Computed values

According to PBE0, Sb4 Sn1 Te7 [P3̄m1] (remark: doubtful) has a theoretical band gap of 0.92 eV. At the LAK level, Ba1 Ga2 In1 Zn1 [Imm2] shows a density of states within about 0.2 eV of the Fermi level of 0.339 states/eV per atom. At the r2SCAN+D3(BJ) level, Pt4 S2 Se5 Te1 [P3m1] ((0001) in-plane biaxial strain of +1.5%) shows a volume of 20.8 Å³/atom. According to PBEsol+SOC, Co9 Ir1 Ni2 [P6̄2m] has a magnetic moment of 1.36 μB/atom. At the r2SCAN level, Ni3InSn2 [P6/mmm] (+1.5% biaxial strain in the (0001) plane) (remark: without LO-TO splitting) shows a highest zone-center phonon of 248 cm-1. At the PET-OMat-S+D3(BJ) (machine-learned potential) level, Rh4Bi4SeS3 [R3] shows a transverse speed of sound in a polycrystal of 2.392 km/s and an elastic Debye temperature of 294.4 K. According to HSE06, YAuAgIn [F-43m] has a volume of 21.0 Å³/atom. According to r2SCAN+D3(BJ), H4 Te1 Y2 [R3̄m] (remark: doubtful) has a hole mass (harmonic mean over directions) of 0.154 m_e. At the PET-MAD-S 1.6 (machine-learned potential) level, Br2 F2 Pd1 Rb2 [Pmm2] shows a shear modulus (Hill average) of 8.84 GPa, a Young's modulus (Hill average) of 22.93 GPa, a Poisson's ratio (Hill average) of 0.297, a longitudinal speed of sound in a polycrystal of 2.718 km/s, a transverse speed of sound in a polycrystal of 1.462 km/s and an elastic Debye temperature of 161.5 K. According to MACE-MPA-0 (machine-learned potential), Al1 Mo2 Ni1 [Cmmm] (remark: without LO-TO splitting) has a highest zone-center phonon of 289 cm-1. At the HSE06 level, Co1 Mo1 Nb2 [P4/mmm] (uniaxial [001] strain of +1.2%) shows a theoretical band gap of 0.00 eV. According to PET-OMAD-S (machine-learned potential), Mo3WO12 [P1] (-1.5% biaxial strain in the (001) plane) has an energy relative to the unstrained cell of 1.334 meV/atom and a mean in-plane stress, positive in tension of -1.114 GPa. At the HSEsol level, Ga1 In1 Te2 [P3m1] ((0001) in-plane biaxial strain of +2.4%) shows a theoretical smallest direct gap of 0.331 eV. At the PET-MAD-S 1.6 (machine-learned potential) level, Au3In [Pmmn] (-1% uniaxial strain along [001]) shows a lowest optical phonon at the zone centre (negative if imaginary) of 39.76 cm⁻¹. According to PET-OMAD-S+D3(BJ) (machine-learned potential), Hf1 S4 Sn1 [P3̄m1] ((0001) in-plane biaxial strain of +1.5%) has a volume of 21.1 Å³/atom. According to r2SCAN, Al1 Cu1 Ni1 Zr1 [F4̄3m] has a volume of 14.5 Å³/atom. According to r2SCAN, Ag2 Mg1 Pt3 [P3̄m1] has a density of states within about 0.2 eV of the Fermi level of 0.249 states/eV per atom. At the PBEsol level, B3 C1 Nb2 Zr4 [C2] shows a lowest optical phonon at the zone centre (negative if imaginary) of 126.1 cm⁻¹. According to HSE06, Al2 Ga1 In1 O6 [R3̄] (uniaxial [0001] strain of +1%) has a theoretical band gap of 4.92 eV. According to r2SCAN, Ag2ZnI4 [P-42m] has a lowest optical phonon at the zone centre (negative if imaginary) of 25.91 cm⁻¹, a mean electronic relative permittivity of 4.341, a long-wavelength refractive index (mean over directions) of 2.084 and a birefringence (extraordinary less ordinary index) of 0.018. At the PBEsol level, Al1 In3 P4 [P4̄3m] (-3% strain along the [111] axis, no transverse cell relaxation) (remark: doubtful) shows a static dielectric constant of 12.6. At the r2SCAN+rVV10 level, Au1 Cu3 F8 [C2/m] (remark: not the ground state) shows a magnetic moment of 0.17 μB/atom. According to LDA, Cd1 Hg2 Te4 Zn1 [I4̄] has a volume of 32.0 Å³/atom. At the PET-OMat-S (machine-learned potential) level, GaAl3N4 [C2/m] (at 8 GPa) shows a volume of 8.5 Å³/atom. According to MACE-MPA-0 (machine-learned potential), K1 S1 Te1 Y1 [R3m] has a formation energy of -1.60 eV/atom. According to r2SCAN, L12 Ni₃Co has a magnetic moment of 1.03 μB/atom. In experiments on Co0.25Ni0.75 (alloy, Fm-3m), the saturation moment per atom is 0.89 μB. At the LAK level, O3 Sb1 Y1 [R3m] shows a formation energy of -2.73 eV/atom. At the LMBJ level, Mn1 Te1 [Cmc2₁] (uniaxial [100] strain of +2.4%) shows a largest spin moment on one atom of 4.072 μB. When unstrained Mn1 Te1 (NiAs type, P63/mmc) is measured, the ordered moment is 5 μB (for Mn). At the GFN1-xTB (tight binding) level, PtS [P42/mmc] (remark: doubtful: it relaxed to a cell whose proportions differ from the given one's by over 8%) shows a volume of 18.6 Å³/atom. In the lab, it shows a volume of 18.36 Å³/atom (diffraction). At the PBEsol level, LaBiO2Br2 [P4mm] shows a theoretical smallest direct gap of 2.315 eV. According to BEEF-vdW, L12 Fe₃Ge (uniaxial [111] strain of -1%) has a density of states within about 0.2 eV of the Fermi level of 0.799 states/eV per atom, a mean Fermi velocity of 2.648 10⁵ m/s, a spin polarisation near the Fermi level of -37.44 %, a largest spin moment on one atom of 2.238 μB, an energy relative to the unstrained cell of 0.994 meV/atom and a uniaxial stress, positive in tension of -2.640 GPa. Experiment gives unstrained Fe3Ge (Pm-3m) an ordered moment of 2.2 μB (for Fe, magnetization and Mossbauer spectroscopy). According to MS1, Ru2Si [Fm-3m] has a volume of 14.5 Å³/atom.